Computed values

Q: What does HSE06 give for As2Ga4PSb (No. 115)?
A: The electron effective mass m* is 0.07 mₑ.

Q: What does HSE06 give for Ba2Pd3 (No. 71)?
A: The near-Fermi-level density of states (DOS, window half-width ≈ 0.2 eV) is 0.191 states/eV per atom.

Q: What does PBEsol give for Mg2O3Zn (No. 139) (-1.6% uniaxial strain parallel to [001])?
A: The cell volume per atom is 9 Å³/atom.

Q: What does LDA give for Mo (Im-3m) (+3% uniaxial strain along [001])?
A: The near-Fermi-level density of states (DOS, window half-width ≈ 0.2 eV) is 0.662 states/eV per atom, the average electron speed at the Fermi level is 7.585 10⁵ m/s, the orientationally averaged unscreened plasma frequency is 8.490 eV, the intraband plasma frequency ω_p (E ∥ ab) is 8.523 eV, the bare c-axis plasma frequency ω_p,c is 8.423 eV and the mean ρ_0 × λ over crystal directions is 6.088 10⁻¹⁶ Ω m².
When Mo (Im-3m) is measured, the product of resistivity and mean free path is 6.2 10⁻¹⁶ Ω m² (film, 295 K, by Fuchs' model, Fuchs-Sondheimer fit of resistivity against thickness). When unstrained Mo (Im-3m) is measured, the plasma energy is 7.5 eV and the plasma energy is 7.46 eV (by Drude fit to optical constants).

Q: What does PBEsol give for AgPtW (No. 129)?
A: The compression modulus is 214 GPa.

Task: estimate the PBEsol result for CdSnO3 (cadmium metastannate) (No. 167).
Answer: longitudinal wave velocity of the polycrystalline aggregate 5.922 km/s, transverse elastic wave velocity in the polycrystal 3.043 km/s and Debye characteristic temperature from elastic data 439.3 K
Measurements on CdSnO3 (perovskite structure, Pnma) find a longitudinal speed of sound of 6.33 km/s (polycrystal) and a transverse speed of sound of 3.38 km/s (polycrystal).

Task: estimate the r2SCAN+D4 result for BaGa2O4 (barium gallate) (No. 4).
Answer: ⟨ε_∞⟩ 3.221 and long-wavelength refractive index n_∞ averaged over polarisation directions 1.795

Q: What does HSE06 give for CoB (cobalt monoboride) (No. 194)?
A: The cell volume per atom is 8 Å³/atom.
When CoB (Pnma) is measured, the volume is 7.86 Å³/atom (diffraction).

Q: What does rVV10 give for Br6Cu2Sn (No. 148) (P = 4 GPa) (remark: without LO-TO splitting)?
A: The top zone-centre optical mode is 218 1/cm.

Task: estimate the HSE06 result for AsCuLa2S5 (No. 46) (lattice fixed to that of La2CuSbS5) (remark: without LO-TO splitting).
Answer: top zone-centre optical mode 396 1/cm

Task: estimate the WC result for AgAsBiLiO6 (No. 146) (remark: doubtful: it includes the strain energy of another functional's geometry).
Answer: excess enthalpy over a mechanical mixture of C2 Ag2BiAsO6 and C2 Li2BiAsO6 4.175 meV/atom

Q: What does HSE06 give for Li2AgPS4 (I-42m)?
A: The calculated E_g (direct) is 3.788 eV and the harmonic average of the effective mass of holes over crystal directions is 1.015 mₑ.

Q: What does optB86b-vdW give for NbNiCu2 (Pmmn)?
A: The cell volume per atom is 13 Å³/atom.

Q: What does HSE06 give for Cd5Se2Te4Zn (No. 8)?
A: The mean Te–neighbor distance (4 nearest neighbors) is 2.802 angstrom.

Task: estimate the MS2 result for CsBr (R3m) (remark: doubtful: it includes the strain energy of another functional's geometry).
Answer: total energy with respect to the CsCl structure type 7.46 meV/atom

Task: estimate the PBEsol result for IrCd2 (Fm-3m) (on the lattice of IrIn2).
Answer: calculated electronic band gap 0.0 eV

Q: What does PBEsol give for CuIr2Zn4 (No. 65)?
A: The near-Fermi-level density of states (DOS, window half-width ≈ 0.2 eV) is 0.250 states/eV per atom, the G_Hill is 66.10 GPa, the Young's modulus E in the Hill approximation is 175.4 GPa, the Poisson's ratio (Voigt–Reuss–Hill average) is 0.327, the longitudinal wave velocity of the polycrystalline aggregate is 4.676 km/s and the transverse elastic wave velocity in the polycrystal is 2.372 km/s.

Task: estimate the PET-OMAD-S+D3(BJ) (machine-learned potential) result for NaRbS (No. 129).
Answer: cell volume per atom 26 Å³/atom
In experiments on it, the volume is 27.78 Å³/atom (diffraction).

Q: What does BLYP give for BaN2Si (No. 122)?
A: The cell volume per atom is 15 Å³/atom.
In the lab, BaN2Si (Cmce) shows a volume of 15.09 Å³/atom (150 K, diffraction).

Task: estimate the MACE-MPA-0 (machine-learned potential) result for Co3LuScTi (No. 12).
Answer: ΔH_f -0.3 eV per atom

Q: What does rSCAN give for Pt3Rh (No. 221)?
A: The ΔH_f is 0.0 eV per atom.

Q: What does mBEEF give for Au4BrClK4Rb2 (No. 119)?
A: The electron effective mass m* is 0.40 mₑ.

Task: estimate the r2SCAN+SOC result for HfTa2WO10 (P4mm).
Answer: cell volume per atom 14 Å³/atom

Q: What does WC give for CsI6LaLiNa (No. 146)?
A: The ΔH_f is -1.6 eV per atom.

Q: What does PBEsol give for BiK3Mg2O6 (No. 12)?
A: The calculated E_g (direct) is 2.173 eV.

Task: estimate the BEEF-vdW result for SeTeZr (No. 12).
Answer: near-Fermi-level density of states (DOS, window half-width ≈ 0.2 eV) 0.138 states/eV per atom

Q: What does MS0 give for Al2GaSb3 (No. 119)?
A: The calculated E_g (direct) is 1.024 eV.

Q: What does r²SCAN give for AgSr2Zn (No. 225)?
A: The near-Fermi-level density of states (DOS, window half-width ≈ 0.2 eV) is 0.802 states/eV per atom, the average electron speed at the Fermi level is 5.443 10⁵ m/s, the orientationally averaged unscreened plasma frequency is 5.149 eV and the mean ρ_0 × λ over crystal directions is 12.01 10⁻¹⁶ Ω m².

Q: What does LDA (VWN)+SOC give for LaCuAl5 (P4/mmm)?
A: The near-Fermi-level density of states (DOS, window half-width ≈ 0.2 eV) is 0.393 states/eV per atom.

Q: What does r2SCAN+D4 give for tetragonal barium peroxide (No. 139) (-0.75% uniaxial strain parallel to [110])?
A: The total energy per atom referenced to zero strain is 0.541 meV/atom and the σ_uniaxial (tensile > 0) is -1.103 GPa.

Q: What does AM05 give for La3RuZn2 (P4/mmm)?
A: The near-Fermi-level density of states (DOS, window half-width ≈ 0.2 eV) is 1.115 states/eV per atom.

Task: estimate the LDA+U result for Na3VO4 (sodium orthovanadate) (No. 121).
Answer: cell volume per atom 14 Å³/atom